Computed values

formula  symmetry  case  functional  atomic volume [Å³/atom]  experimental value
CoFe$_{5}$Mn$_{2}$  #156  -  GGA-PBEsol  10  -
CrLiKO$_{4}$  #82  -  HSE06  18  CrLiKO4 (Pna21): volume = 15.01 Å³/atom (diffraction)
C$_{2}$H$_{6}$Zn  #14  at 2 GPa  HSE06+D3  8  -
SnZnSCl$_{2}$  #63  ε_[001] = -0.8%, uniaxial  r²SCAN+rVV10  22  -
ordered Hf$_{0.5}$Zr$_{0.25}$Ti$_{0.25}$N  #12  +1.5% biaxial strain parallel to (100)  GGA-PBEsol  11  -
AgC$_{2}$N$_{3}$  #62  at 2 GPa  HSE06  14  AgC2N3 (Pnma) at ambient pressure: volume = 14.53 Å³/atom (diffraction)
ordered In$_{0.8}$Al$_{0.2}$P$_{0.6}$As$_{0.4}$  #44  -  LDA  25  -
AuScBrI3  P1  -  rVV10  38  -